Computed values

Formula	Space group	Method	Result	lab value
MgRhAl2	No. 136	DFT-PBE	D_calc 4.18 g cm⁻³; formation energy with respect to competing phases 56 meV atom⁻¹; atomisation energy per atom 4.07 eV atom⁻¹; density of states at the Fermi energy 0.50 per eV per atom	-
Mg2SnCl6	P-31m	the Bethe-Salpeter equation (on r²SCAN's bands)	lowest singlet exciton binding energy from the Bethe–Salpeter equation 0.856 eV; energy of the first bright exciton relative to the lowest singlet exciton 0.000 meV; total oscillator strength per unit volume of the lowest-energy bright exciton 0.46 per nm³; oscillator strength f of the lowest-energy bright exciton, maximized over light polarization 1.4 per nm³; ΔE_ST 1114.3 meV	-
BaMg2Se3	No. 36	DFT-r2SCAN	enthalpy of formation -1.71 eV atom⁻¹	-
CaAg3(CN)5	Pm	DFT-r2SCAN	mean atomic volume 21.4 Å^3/atom	-
PtSnSe	R3	DFT-HSE06	calculated smallest valence-to-conduction band separation at the same k-point 1.18 eV	-
rock-salt GaN	No. 225	DFT-HSE06	mean atomic volume 9.3 Å^3/atom	GaN (P63mc): volume = 11.52 Å³/atom (diffraction)
Cu3SbS4	No. 215	DFT-HSE06	mean atomic volume 24.1 Å^3/atom	Cu3SbS4 (I-42m): volume = 19.49 Å³/atom (diffraction)
KHg2	No. 74	phonons alone in PBEsol, at 300 K	electron MFP at room temperature 4.4 nm	-
NaPdH	P4/mmm	DFT-r2SCAN	mean atomic volume 13.7 Å^3/atom	-
Na3HS	No. 221	DFT-HSE06	calculated bandgap 4.28 eV	-
Li5TlB4	No. 25	anisotropic Eliashberg theory in r²SCAN	anisotropic Eliashberg T_c (r2SCAN) 33.5 K	-
ScOs	Pm-3m	DFT-r2SCAN	lowest intraband plasma frequency over all polarization directions 8.16 eV; largest principal value of the plasma frequency tensor 8.16 eV; RMS Fermi velocity v_F,rms 5.84 10⁵ m/s	-
LiAlI4	No. 112	DFT (LDA)	magnetic moment 0.00 Bohr magnetons per atom	-
inverse perovskite LiSrH3	-	DFT-HSE06	calculated smallest valence-to-conduction band separation at the same k-point 3.94 eV	-
TlTaWO6	No. 74	DFT-r2SCAN	D_calc 7.96 g cm⁻³; formation energy with respect to competing phases 19 meV atom⁻¹; atomisation energy per atom 6.33 eV atom⁻¹	-
Ti6RuPb2	P-62m	DFT-r2SCAN	enthalpy of formation -0.20 eV atom⁻¹	-